Simulation summary

DFT-PBEsol run on (010) Ge1 Ni1 Ti1 surface (Pnma), 3.7 Å film finished: calculated energy band gap = 0.00 eV
MACE-MPA-0 (machine-learned potential) run on Ag1 Cl4 Cs3 (Pm-3m) finished: ΔHf = -1.55 eV/atom
DFT-PBEsol run on Al1 In1 N3 Sc1 (P3m1), neutral N-site vacancy (next to 3 Al and 3 In), 24-atom cell finished: mean outward NN displacement Δr around the defect = 0.034 Å, max. displacement of host atoms = 0.144 Å
PW91 run on (11-20) C3 Ge3 Si2 surface (P3m1), 6.6 Å film (remark: doubtful) finished: density of states within about 0.2 eV of the Fermi energy = 0.144 states/eV per atom
DFT (LDA) run on (110) B2 PdCu surface, 10.5 Å film (remark: doubtful: it includes the strain energy of another functional's geometry) finished: E_surf = 1.93 J/m2
DFT-PBEsol run on H6 Mg2 Os1 (Fm-3m), Sc incorporated on the Mg sublattice, 1 in 16 (remark: doubtful) finished: total spin magnetic moment of the cell = 0.326 Bohr magnetons, maximum site-projected spin moment = 0.068 Bohr magnetons
PBE+D3(BJ) run on W4Se7Te (Cm), neutral W vacancy (site 4 of 4), 24-atom cell finished: calculated HOMO-LUMO energy gap ΔEHL = 0.000 eV
DFT (LDA) run on (001) N1 Y1 surface (Fm-3m), 12.1 Å film finished: mean nearest-neighbor separation = 2.329 Å, extent of the slab's atomic coordinates along the surface normal = 9.506 Å, minimum atomic pair distance r_min = 2.297 Å
DFT-r2SCAN run on (001) rutile MgF2 surface (P42/mnm), 13.7 Å film finished: electron affinity χ = 1.31 eV
DFT-PBE run on Ag1 Cu1 Ni1 Sn1 (F-43m) (remark: without LO-TO splitting) finished: highest-frequency Γ mode without LO–TO splitting = 173 cm-1
PW91 run on antifluorite Li2O, neutral Li-site vacancy, 48-atom cell finished: calculated largest energy gap near the Fermi level = 5.349 eV, calculated HOMO-LUMO energy gap ΔEHL = 0.000 eV; vs experiment: undoped Li2O (Fm-3m): optical gap 6.6 eV (optical absorption)
DFT-PBEsol run on ordered Ge0.5SiSn0.5C (Cm), neutral Ge-site vacancy, 36-atom cell finished: density of states within about 0.4 eV of the Fermi energy = 0.123 states/eV per atom